Na2InFeO4 [P2/m, monoclinic] by MACE-MPA-0 (machine-learned potential) -> ΘD (elastic) 492.8 K
ZrCuF6 [Fm-3m, cubic], in the unit cell of ZrAuF6 by LAK -> net spin moment 0.12 Bohr magnetons per atom
trirutile zinc tantalate by vdW-DF2 -> hole effective mass (harmonic mean over directions) 1.901 mₑ
Ba4NiAu [C2/m, monoclinic] by r2SCAN meta-GGA -> D(E) averaged from about 0.2 eV below to about 0.2 eV above EF 0.723 states/eV per atom, Hill shear modulus 5.73 GPa, Young's modulus (Voigt–Reuss–Hill average) 14.94 GPa, Voigt-Reuss-Hill Poisson ratio ν_VRH 0.303, polycrystalline longitudinal sound velocity 2.072 km s⁻¹, transverse sound velocity vt of the polycrystalline aggregate 1.102 km s⁻¹
In3Te2S2 [C2/m, monoclinic] by MACE-MPA-0 (machine-learned potential) -> formation enthalpy -0.38 eV/atom
ordered SnW0.5Mo0.5S4 [P3m1, trigonal], -1% [1-100] uniaxial strain by rev-vdW-DF2 (remark: doubtful: the cells may differ in a second way, such as a distortion that only some of them made, so their differences needn't come from the stated change) -> volume per atom 20.0 Å³ per atom
NiIn5 [I4/mcm, tetragonal], biaxially strained by +1.5% in the (001) plane, cell otherwise fixed by r2SCAN meta-GGA -> mean nearest-neighbour (NN) spacing 2.855 Å, shortest Ni–neighbor distance in the first coordination shell 2.706 Å, maximum first-shell bond length around nickel 2.930 Å
WSSe [P-6m2, hexagonal], P-6m2-type order, 0% pairs of dissimilar atoms by DFT-LDA -> calculated energy band gap 0.75 eV [lab value: WSSe (P3m1): optical gap = 1.84 eV (film, 1 layer, photoluminescence band centre)]
IrGe [F-43m, cubic] by DFT (PBEsol) -> D(E) averaged from about 0.2 eV below to about 0.2 eV above EF 0.413 states/eV per atom, average band velocity magnitude at EF 7.970 10⁵ m/s, Hill shear modulus 9.41 GPa, Young's modulus (Voigt–Reuss–Hill average) 27.62 GPa, relative energy vs. the Pnma polymorph 605.1 meV per atom, Voigt-Reuss-Hill Poisson ratio ν_VRH 0.467
CoNiSi4 [Pmmn, orthorhombic], biaxial ε∥ = -3%, (100) plane by WC -> calculated energy band gap 0.00 eV
Sr3TiFe2O9 [P4/mmm], -0.8% uniaxial strain along [110] by DFT (PBEsol) -> reflectance at 589 nm 36.47 %, optical constant n at 589 nm 2.301, k at 589 nm 1.895, optical constant n at 193 nm 1.528, k at 193 nm 0.608
NbPt2SSe5 [P3m1, trigonal], under 2 GPa by r²SCAN+D3(BJ) -> lattice constant a 3.605 Å, unit cell dimension c 16.27 Å, mass density 8.253 g cm⁻³, mean nearest-neighbour (NN) spacing 2.509 Å, shortest S–neighbor distance in the first coordination shell 2.408 Å, maximum first-shell bond length around sulfur 2.408 Å
As10Te3 [R-3m, rhombohedral] by rev-vdW-DF2 -> formation enthalpy 0.02 eV/atom
SrAuAl2Ge [I4mm] by PET-OMAD-S (machine-learned potential) -> bulk elastic modulus 71 GPa
SnInO4 [I-4m2] by optB88-vdW -> volume per atom 15.4 Å³ per atom
AgCo4Ni3 [P3m1, trigonal], biaxial ε∥ = -2.25%, (0001) plane by DFT (PBEsol) -> εzz (z normal to the (0001) plane) 1.396 %
akimotoite (magnesium metasilicate) by mBJ -> median energy of optical transitions 15.81 eV
Ca4As2HBr [R-3m, rhombohedral] by DD-r²SCANH -> calculated energy band gap 2.50 eV
Sc2Pb3Ge [Pm] by r2SCAN meta-GGA -> lattice constant a 4.185 Å, cell parameter along the b axis 4.284 Å, unit cell dimension c 8.329 Å, mass density 9.007 g cm⁻³, mean nearest-neighbour (NN) spacing 3.032 Å, interaxial angle β in the conventional cell 104.5 deg
BaLa5Te8 [I-4, tetragonal] by r²SCAN+D4 -> volume per atom 33.4 Å³ per atom
UPtGa5 [P4/mmm] by HSE06 hybrid DFT (remark: doubtful) -> largest atomic spin magnetic moment 1.974 Bohr magnetons [lab value: ordered moment = 0.24 μB (for U, neutron diffraction)]
LiScNiSi [F-43m, cubic] by MACE-MPA-0 (machine-learned potential) -> bulk elastic modulus 111 GPa
Cs4RbCuSb2 [R-3m], +2% uniaxial strain along [1-100] by DFT-LDA (remark: doubtful: the gap is so narrow that the bands may be inverted) -> me* 0.16 mₑ
CeFeSi [P4/nmm, tetragonal] by DFT (PBEsol) -> largest atomic spin magnetic moment 0.185 Bohr magnetons
Cr2Ru [Fd-3m, cubic], under 3 GPa by SCAN -> volume per atom 11.7 Å³ per atom
hafnium germanate [P-4m2, tetragonal] by GW (G0W0 from PBE) -> calculated energy band gap 2.48 eV
Ca2Ag3Ga [R-3m, rhombohedral] by r2SCAN meta-GGA -> D(E) averaged from about 0.2 eV below to about 0.2 eV above EF 0.533 states/eV per atom, Hill shear modulus 24.30 GPa, Young's modulus (Voigt–Reuss–Hill average) 64.36 GPa, single-crystal elastic constant C11 106.1 GPa, single-crystal elastic constant C12 46.95 GPa, single-crystal elastic constant C13 38.23 GPa
GaSCl [Amm2, orthorhombic], biaxial ε∥ = +0.75%, (001) plane by SCAN+rVV10 -> volume per atom 25.6 Å³ per atom
Cd5HgS5Se [Cm, monoclinic] by DFT-LDA -> hole effective mass (harmonic mean over directions) 0.198 mₑ
C5H4Br2OS2 [C2/c, monoclinic], under 2 GPa by rVV10 -> me* 1.02 mₑ
C2H9N4O4P [Cc, monoclinic] by r²SCAN+D3(BJ) -> volume per atom 8.8 Å³ per atom [lab value: volume = 9.31 Å³/atom (293 K, diffraction)]
Mn8Sn [I4/mmm, tetragonal], +2% axial strain along [001] at fixed cross-section by r2SCAN meta-GGA -> D(E) averaged from about 0.2 eV below to about 0.2 eV above EF 1.045 states/eV per atom, E_strain 5.008 meV per atom, applied uniaxial stress (σ > 0 for tension) 6.627 GPa